{"formula": "InTeI", "sg": "P63mc", "xc": "HSE06", "computed Eg (direct) [eV]": 1.80}
{"formula": "Tc6Sn2Sb3As9", "sg": "C2", "xc": "HSE06", "computed Eg (direct) [eV]": 1.14, "computed band gap with SOC [eV]": 1.05}
{"formula": "SrSb2O2S2", "sg": "P-1", "xc": "HSE06", "computed Eg (direct) [eV]": 1.85}
{"formula": "potassium tetracyanopalladate(II)", "sg": "P-1", "xc": "HSE06", "computed Eg (direct) [eV]": 5.47, "crystal density [g cm⁻³]": 1.88, "energy relative to competing phases [meV/atom]": 63}
{"formula": "LiRhTiO4", "sg": "Imma", "xc": "HSE06", "computed Eg (direct) [eV]": 2.73}
{"formula": "strontium iodide", "sg": "Pnma", "xc": "HSE06", "computed Eg (direct) [eV]": 4.86}
{"formula": "Li2ZrS3", "sg": "Immm", "xc": "HSE06", "computed Eg (direct) [eV]": 1.90}
{"formula": "Li2TlAlS4", "sg": "I-4", "xc": "HSE06", "computed Eg (direct) [eV]": 3.15, "computed band gap with SOC [eV]": 3.12, "crystal density [g cm⁻³]": 3.58, "energy relative to competing phases [meV/atom]": 1}
{"formula": "MnSbTe2I", "sg": "P3m1", "xc": "HSE06", "computed Eg (direct) [eV]": 1.39}
{"formula": "Cs3Hg6Sn4F23", "sg": "C2/m", "xc": "HSE06", "computed Eg (direct) [eV]": 3.61}
{"formula": "niobium oxynitride", "sg": "Pca21", "xc": "HSE06", "computed Eg (direct) [eV]": 2.33, "lab value": "NbON (P21/c): band gap = 2.1 eV (film)"}
{"formula": "AgAsSe2", "sg": "R-3m", "xc": "HSE06", "computed Eg (direct) [eV]": 1.18, "crystal density [g cm⁻³]": 6.59, "energy relative to competing phases [meV/atom]": 105, "lab value": "AgAsSe2 (rocksalt (B1), Fm-3m): band gap = 0.9 eV"}
{"formula": "Tl2SnBr2F4", "sg": "C2/m", "xc": "HSE06", "computed Eg (direct) [eV]": 4.60}
{"formula": "BiSbS3", "sg": "P21/m", "xc": "HSE06", "computed Eg (direct) [eV]": 1.84}
{"formula": "LaCuZnP2", "sg": "P3m1", "xc": "HSE06", "computed Eg (direct) [eV]": 1.34}
{"formula": "CaB2N2H10", "sg": "C2", "xc": "HSE06", "computed Eg (direct) [eV]": 5.81}
{"formula": "M-yttrium tantalate", "xc": "HSE06", "computed Eg (direct) [eV]": 5.90, "lab value": "band gap = 5.0 eV (transmittance)"}
{"formula": "KTa(BO3)2", "sg": "R-3", "xc": "HSE06", "computed Eg (direct) [eV]": 5.15}
{"formula": "NaSrCoH6", "sg": "F-43m", "xc": "HSE06", "computed Eg (direct) [eV]": 4.47}
{"formula": "AcGaO3", "sg": "Pm-3m", "xc": "HSE06", "computed Eg (direct) [eV]": 5.04}
{"formula": "LuTiO3Cl", "sg": "C2/m", "xc": "HSE06", "computed Eg (direct) [eV]": 4.88}
{"formula": "LaTeCl", "sg": "P4/nmm", "xc": "HSE06", "computed Eg (direct) [eV]": 1.17, "computed band gap with SOC [eV]": 0.85}
{"formula": "shandite Co3InSnS2", "xc": "HSE06", "computed Eg (direct) [eV]": 0.83}
{"formula": "thallium indium disulfide", "sg": "Fd-3m", "xc": "r2SCAN+rVV10", "computed Eg (direct) [eV]": 1.07, "lab value": "TlInS2 (monoclinic layered, C2/c): smallest direct gap = 2.28 eV (300 K, optical measurements)"}